DFT results

CdZnSiO4 (Imma) was studied in LDA, where its mean atomic volume equals 10.6 Å³/atom.

Cd₂HgSTe₂ (Imm2) (+1.6% uniaxial strain along [001]) was studied in Stillinger-Weber (force field), where its mean atomic volume equals 30.8 Å³/atom.

TiAgPt₂ (P4/mmm) was studied in PBEsol, where its N(E) within ~0.2 eV of E_F equals 1.055 states/eV per atom, its mean Fermi speed equals 2.191 10⁵ m/s, its spin polarisation in the vicinity of the Fermi level equals 46.21 %, its largest on-site spin moment equals 0.487 μB, its ħω_p (directional average) equals 3.647 eV and its ω_p (basal plane) equals 3.241 eV.

Within PBEsol, Ba₂ZnTeO₆ (Fm-3m) is found to have an E_f of -2.08 eV atom⁻¹.

Within PBEsol, GaInN₂ (R-3m) (-2.4% biaxial strain in the (0001) plane) is found to have an ε_zz (z normal to the (0001) plane) of 1.142 %.

Within PBE, In2Ga3AlSb6 (P3m1) is found to have an a-axis length of 4.498 Å, a unit-cell parameter c of 22.06 Å, a density of 5.140 g/cm3, a nearest-neighbor distance averaged over all atoms of 2.720 Å, a minimum first-shell distance around Ga of 2.686 Å and a longest Ga bond length in the first coordination shell of 2.734 Å.

SnSi2C3 (Cmc21) was studied in PBE, where its hole conductivity effective mass (directional harmonic mean) equals 0.652 m_e.

Within PBE, Mg₅ZnO₆ (C2/m) (+2% biaxial strain in the (001) plane, other dimensions held) is found to have a hole conductivity effective mass (directional harmonic mean) of 1.691 m_e, a strain energy per atom of 8.511 meV atom⁻¹ and an average in-plane normal stress (+ tensile, − compressive) of 7.103 GPa.

A two-dimensional crystal of AlTaSe₂Te₂ (-1.5% uniaxial strain along a shortest lattice vector) was studied in PBEsol, where its a-axis length equals 3.345 Å, its lattice parameter b equals 6.775 Å, its nearest-neighbor distance averaged over all atoms equals 2.607 Å, its vertical distance between the top and bottom atoms equals 3.439 Å, its minimum first-shell distance around Te equals 2.803 Å and its longest Te bond length in the first coordination shell equals 2.870 Å.

Within PET-OMat-S (machine-learned potential), Gd₂Sn₂O₇ (gadolinium stannate) (Fd-3m) (-3% biaxial strain in the (001) plane) is found to have a strain energy per atom of 25.27 meV atom⁻¹ and an average in-plane normal stress (+ tensile, − compressive) of -10.37 GPa.

Within RPBE, Ba₃IrMn₂O₉ (R3m) is found to have a magnetic moment per atom of 0.06 μB per atom.

A sheet of PdNb2S6 was studied in PBE, where its N(E) within ~0.2 eV of E_F equals 0.176 states/eV per atom.

SnSiO₄ (P-3m1) was studied in r²SCAN, where its mean atomic volume equals 21.8 Å³/atom.

Within LAK, Cd₂SeTe (R-3m) is found to have a N(E) within ~0.2 eV of E_F of 0.184 states/eV per atom and a mean Fermi speed of 4.277 10⁵ m/s.

Within PBE, SnSi3 (C2/m) is found to have a N(E) within ~0.2 eV of E_F of 0.198 states/eV per atom.

Within MACE-MPA-0 (machine-learned potential), KLiNb₂Se₆ (R32) is found to have a wavenumber of the lowest-lying optical phonon at the Brillouin zone centre (negative if imaginary) of -74.31 cm-1.

Within r²SCAN, BaSnZr₂O₆ (Cmcm) is found to have an electron effective mass of 0.67 m_e.

Within PBEsol, PdCoOSe (R3m) (-1.5% uniaxial strain along [0001]) is found to have a calculated E_gap of 0.00 eV.

MoReS₃Te (P3m1) was studied in revPBE, where its N(E) within ~0.2 eV of E_F equals 0.360 states/eV per atom.

Within HSE03, GaBN₂ (R3m) is found to have a calculated E_gap of 3.84 eV.

Within r2SCAN+D3(BJ), ScNbS₄ (I-4) is found to have a calculated E_gap of 2.01 eV.

Within PBE, MnFe3 (Cmmm) is found to have a N(E) within ~0.2 eV of E_F of 1.652 states/eV per atom and a mean Fermi speed of 2.960 10⁵ m/s.

zincblende boron phosphide (F-43m) was studied in r²SCAN, where its mean atomic volume equals 11.7 Å³/atom. As measured, it has a volume of 11.77 Å³/atom (diffraction).

Within PBEsol, ScGaO₃ (Cm) (on the lattice of ScAlO3) (remark: without LO-TO splitting) is found to have a highest Γ-point phonon frequency of 757 cm-1.